Computed values

When CaLaPd (Cmcm, no. 63) is calculated with r2SCAN+rVV10, the formation energy is -0.53 eV per atom.

When Cu2CdGeTe2S2 (Pmn21, no. 31) is calculated with DFT-r2SCAN, the formation energy is -0.34 eV per atom.

We ran DFT-r2SCAN on CuInCr4S8 (F-43m) and found that its formation energy is -0.98 eV per atom.

In the lab, KTcO4 (I41/a) shows a formation enthalpy of -1022 kJ/mol (assessed cycle from measured solution and combustion enthalpies). When scheelite-type potassium pertechnetate (I41/a, no. 88) is calculated with DFT-r2SCAN, the formation energy is -1.86 eV per atom.

When TaRu3 (Pm-3m) is calculated with DFT-r2SCAN, the formation energy is -0.20 eV per atom.

When SrSc4Pt5 (P4/mmm) is calculated with DFT-r2SCAN, the formation energy is -1.22 eV per atom.

We ran DFT-r2SCAN on ordered Cu2Te0.5Se2.5 (Pmmn, no. 59) and found that its formation energy is -0.07 eV per atom.

We ran r2SCAN+rVV10 on ordered CdSe0.75S0.25 (Pmm2, no. 25) and found that its formation energy is -0.74 eV per atom.